Crystal & Symmetry & Case & Theory & Volume [Å³ per atom] & experimental value \\
\hline
Ca$_{2}$Au$_{2}$PBi & P3m1 & at a pressure of 4 GPa & MACE-MPA-0 (machine-learned potential) & 22.4 & - \\
BaCaNi & P2$_{1}$/m & uniaxial strain ∥ [100]: -2% & GAM & 36.0 & - \\
Sn$_{2}$GeSi$_{2}$ & R$\bar{3}$m & under biaxial strain of +0.8% in the (0001) plane & GGA-PBEsol & 26.2 & - \\
CdZnSSe & R3m & uniaxial strain ∥ [0001]: -1.5% & PET-MAD-S 1.6 (machine-learned potential) & 23.8 & - \\
HfIr$_{3}$ & Pm$\bar{3}$m & - & MS2 & 15.0 & volume 15.23 Å³/atom (diffraction) \\
BaGeAs$_{2}$O$_{8}$ & C2/m & - & HSE & 14.2 & - \\
Fe2Sb & P4/nmm & - & N12 & 14.5 & - \\
In2H2O2SeS & Pm & - & MACE-MPA-0 (machine-learned potential) & 17.0 & - \\
KNdTe$_{2}$ & R$\bar{3}$m & - & SevenNet-l3i5 (machine-learned potential) & 38.2 & volume 36.97 Å³/atom (diffraction) \\
HgZn$_{4}$S$_{2}$Se$_{3}$ & R3m & - & r²SCAN & 22.7 & - \\
Ca2YS3 & P-3m1 & +1.5% uniaxial strain along [0001] & DFT-LDA & 21.0 & - \\
Zr4Ta4Al3Ga & Amm2 & - & PET-OMAD-S (machine-learned potential) & 19.0 & - \\